Mg2ZnCu3 (R-3m)
functional: PBEsol
calculated energy band gap: 0.0 eV

1T-platinum disulfide
functional: GFN1-xTB (tight binding)
remark: doubtful: it relaxed to a cell whose proportions differ from the given one's by over 8%; without LO-TO splitting
highest Γ-point phonon frequency: 262 cm⁻¹
observed: PtS2 (P-3m1): highest zone-centre phonon 343 cm⁻¹ (film, Raman)

lithium tetraiodoaluminate (No. 82), -1.5% equibiaxial strain in (100)
functional: HSE06
remark: without LO-TO splitting
highest Γ-point phonon frequency: 342 cm⁻¹

YGa2AlAs4 (I-42m)
functional: HSE06
remark: without LO-TO splitting
highest Γ-point phonon frequency: 340 cm⁻¹

AuRhNb (No. 107)
functional: OFR2
electronic DOS in a window of about ±0.2 eV centered on the Fermi energy: 0.620 states/eV per atom
Fermi velocity averaged over the Fermi surface: 3.569 10⁵ m/s

Sn2Pd2Ba (No. 12)
functional: HSE06
calculated energy band gap: 0.0 eV

SnTaBa2O6 (No. 123)
functional: MACE-MPA-0 (machine-learned potential)
lowest Γ-point phonon frequency excluding acoustic modes (imaginary reported as negative): -57.78 cm⁻¹

Mg5ZnTe6 (P-31m), -1% uniaxial strain along [0001]
functional: r2SCAN+rVV10
E_strain: 0.726 meV atom⁻¹
applied uniaxial stress (σ > 0 for tension): -0.905 GPa

PdAu6 (No. 123)
functional: EAM (force field)
remark: without LO-TO splitting
highest Γ-point phonon frequency: 148 cm⁻¹

CdSbBr (P21/m)
functional: optB88-vdW
volume: 32 Å³/atom

Pt2NbTa (No. 12)
functional: AM05
remark: doubtful: it includes the strain energy of another functional's geometry
energy relative to the composition-weighted average of NbPt and TaPt in their Pmma forms: -3.845 meV atom⁻¹

Zr6ScGa2P3 (C2/m)
functional: HISS
calculated energy band gap: 0.0 eV

GaIn4P4As (No. 119)
functional: PBEsol
bulk modulus: 67 GPa

Mg5SSe4 (No. 71)
functional: MGGAC
harmonic average of the effective mass of holes over crystal directions: 0.653 m_0

MoSi2-type AlAu2 (No. 139), +3% (110) biaxial strain, out-of-plane dimension fixed
functional: r2SCAN+SOC
electronic DOS in a window of about ±0.2 eV centered on the Fermi energy: 0.231 states/eV per atom
Fermi velocity averaged over the Fermi surface: 11.91 10⁵ m/s
E_strain: 28.20 meV atom⁻¹
average in-plane stress (tensile positive): 8.286 GPa

ZnMgSi2Sb3P (No. 1)
functional: r2SCAN
remark: without LO-TO splitting
highest Γ-point phonon frequency: 428 cm⁻¹